compound, space group, case, theory, remark, result, lab value
(1 0 0)-oriented BaZnOS surface, No. 29, 6.2 Å thick, SevenNet-l3i5 (machine-learned potential), -, E_surf 0.30 J m-2, -
Cu2MnGeS4, Fmm2, -, r2SCAN, -, maximum spin magnetic moment on a single atom 4.157 μ_B, "Cu2MnGeS4 (Pmn21): ordered moment = 4.3 μB (for Mn, neutron diffraction)"
Cu2In5GaP4S4, No. 121, -, PBEsol, -, formation energy referenced to the P-4m2 phases of CuIn3P2S2 and CuGa3P2S2 0.898 meV atom⁻¹, -
Ir3NiSi2, No. 115, "neutral Ni-site vacancy, 24-atom supercell", r2SCAN, -, density of states within about 0.4 eV of the Fermi energy 0.634 states/eV per atom, -
BaCaSn, -, "(001) film, about 10 Å thick, with Mg for the outermost Ba", HSE06, -, calculated direct band gap 0.888 eV, -
Sr2Ni4GeSi, No. 164, -, PET-OMat-S (machine-learned potential), without LO-TO splitting, ω_max(Γ) 332 1/cm, -
MgTaIrZn, No. 216, -, MACE-MPA-0 (machine-learned potential), -, polycrystalline shear modulus in the Voigt-Reuss-Hill approximation 51.41 GPa; Hill-averaged Young's modulus 138.8 GPa; second-order elastic constant C11 181.6 GPa; second-order elastic constant C12 139.9 GPa; second-order elastic constant C44 92.58 GPa; ν (Hill average) 0.350, -
Sc10Ga3As3, No. 189, "Ti replacing Sc (next to 3 As, 3 Ga and 2 Sc), x_Ti = 10%", PBEsol, "doubtful: the average over energy may be far from the value at the Fermi level itself, and can even change the other way", density of states within about 0.4 eV of the Fermi energy 0.821 states/eV per atom, -
TiPt2S2Se4, No. 164, "neutral Ti antisite on the Pt site, 36-atom supercell", GFN1-xTB (tight binding), doubtful: it relaxed to a cell whose proportions differ from the given one's by over 8%, density of states within about 0.4 eV of the Fermi energy 1.087 states/eV per atom, -
(1 1 0)-oriented MgCoAs surface, No. 62, 5.0 Å thick, r2SCAN, -, average nearest-neighbor distance 2.414 Å; film thickness (nucleus to nucleus) 4.744 Å; shortest nearest-neighbor distance 2.242 Å, -
HfSn2S3Se3, -, "neutral Sn-on-S antisite (next to 3 Sn) in a sheet, 27-atom cell", r2SCAN, doubtful, E_vac − E_VBM 5.70 eV, -
(1 0 0)-oriented Mg3Y2Co2 surface, No. 65, 7.4 Å thick, HISS, -, electron work function 3.35 eV, -